Calculated properties

Q: What does MACE-MPA-0+D3(BJ) (machine-learned potential) give for wurtzite ZnSe (space group P63mc) (remark: without LO-TO splitting)?
A: The top optical phonon is 212 cm-1.
In the lab, ZnSe (zinc blende, F-43m) shows a highest zone-centre phonon of 205 cm⁻¹ (powder, 300 K, Raman scattering).

Q: What does PET-OMAD-S (machine-learned potential) give for Sn2C3Si3 (space group P3m1) (remark: without LO-TO splitting)?
A: The top optical phonon is 1025 cm-1.

Q: What does PBEsol+D3 give for Au2RbK (space group Fm-3m) (-2.4% (001) biaxial strain) (remark: without LO-TO splitting)?
A: The top optical phonon is 125 cm-1.

Q: What does MACE-MPA-0 (machine-learned potential) give for Al2CuCo (space group P3m1) (remark: without LO-TO splitting)?
A: The top optical phonon is 334 cm-1.

Q: What does PBEsol give for Au2Pb (space group Fd-3m) (-1% biaxial strain in the (001) plane) (remark: without LO-TO splitting)?
A: The top optical phonon is 189 cm-1.

Q: What does PET-OMat-S (machine-learned potential) give for Fe7Mn (space group P2/m) (remark: without LO-TO splitting)?
A: The top optical phonon is 314 cm-1.

Q: What does SevenNet-0 (machine-learned potential) give for K2SnGeO4 (space group C2) (remark: without LO-TO splitting)?
A: The top optical phonon is 653 cm-1.

Task: estimate the MACE-MPA-0 (machine-learned potential) result for LaBiFe2O6 (space group R32) (remark: without LO-TO splitting).
Answer: top optical phonon 479 cm-1